According to r²SCAN+rVV10, MgBe3Po2Te2 [P-4m2] has a calculated least direct gap of 2.09 eV. At the r²SCAN+U level, Ba2Bi2O5 [P21/m] shows a formation energy of -2.18 eV per atom. At the r²SCAN+U level, V2O5 [P4/n] shows a shear modulus of 31 GPa and a Young's modulus of 69 GPa. At the r²SCAN level, the (10-10) surface of Mo2N [P6_3/mmc] shows a surface energy of 2.87 J/m². At the r²SCAN level, K3WAsSe3 [Pnma] shows a magnetic moment of 0.00 μB per atom. According to r²SCAN+rVV10, KTi3Sb5 [P6/mmm] has a magnetic moment of 0.00 μB per atom. At the r²SCAN level, KBaSnNbO6 [F-43m] shows a magnetic moment of 0.00 μB per atom. According to r²SCAN+rVV10, W3Cl2F14 [P-1] has a calculated band gap of 0.71 eV. According to r²SCAN, the (010) surface of MgNb2O4 [Pnnm] has an ionization energy of 2.57 eV. According to r²SCAN, Li3Ti3Mo4Si4N16 [P3m1] has a magnetic moment of 0.00 μB per atom. At the r²SCAN+rVV10 level, ZnPdF6 [R-3] shows a volume of 11.7 Å³ per atom. As measured, it has a volume of 12.10 Å³/atom (diffraction). At the HSEsol level, ZrRuIrGa [Pmmm] shows a density of 12.55 g/cm³ and an energy above competing phases of 81 meV/atom. According to r²SCAN+rVV10, CsSc12As6Te9 [P-62m] has a bulk modulus of 33 GPa. According to r²SCAN, the (110) surface of Hf2MnIr [Amm2] has a surface energy of 1.89 J/m². At the r²SCAN+rVV10 level, the (112) surface of Mg8MoSn7Sb16 [P-4] shows a surface energy of 0.63 J/m². According to r²SCAN, Cd2InGaGe2N6 [P1] has an energy above competing phases of 13 meV/atom.